| compound | symmetry | case | method | remark | magnetic moment per atom [μB/atom] | experiment |
|---|---|---|---|---|---|---|
| Mn₃Ag₂Zn₅ | P4/mmm, no. 123 | - | PBEsol | - | 0.82 | - |
| Cr₄AlS₈ | F4̄3m, no. 216 | on the lattice of Mo4AlS8 | HSEsol | - | 0.85 | - |
| Heusler Ru₂FeSn | - | - | PBEsol | - | 1.02 | saturation moment per atom = 0.825 μB (Heusler, 77 K, in a field of 7 kOe) |
| TlFeHf2F11 | C2/m | - | PBE+U | - | 0.27 | - |
| Pd₅Ni₂Cu₃B₂ | F4̄3m, no. 216 | - | PBE | - | 0.04 | - |
| TaVSn₂S₆TeSe | P3m1, no. 156 | +0.8% biaxial strain in the (0001) plane | rVV10 | - | 0.10 | - |
| CoPtCu2 | Cmmm | on the lattice of CoNiCu2 | LDA (VWN) | - | 0.43 | - |
| LiVNBr | P-6m2 | at 4 GPa | PBE+D3(BJ) | - | 0.10 | - |
| 1T-FeCl₂ | - | on the lattice of FeBr2 | r²SCAN+rVV10 | - | 1.33 | unstrained FeCl2 (R-3m): saturation moment per atom = 1.467 μB (single crystal, in a saturating field, 4.2 K, saturation magnetisation above the metamagnetic transition) |
| TiZr2Ge | R-3m | - | r2SCAN | not the ground state | 0.00 | - |
| TiTaO₄ | Cmmm, no. 65 | - | PBEsol | - | 0.11 | - |
| CuMnSe2 | R-3m | - | PBEsol | - | 1.00 | - |
| Lu₆V₆Cu₁₆Al | I4/mmm, no. 139 | - | PBE | - | 0.00 | - |
| Lu2FeCoC2 | Pmmm | +2.4% biaxial strain in the (100) plane | PBEsol | - | 0.27 | - |
| CuTiF₆ | P1̄, no. 2 | - | PBEsol | - | 0.12 | - |
| Li₂MgMn₃O₈ | R3̄m, no. 166 | - | HSE06 | - | 0.64 | Li2MgMn3O8 (P4332): net moment = 0.643 μB/atom (roughly, at 1.8 K, by magnetisation measurements, on a polycrystal) |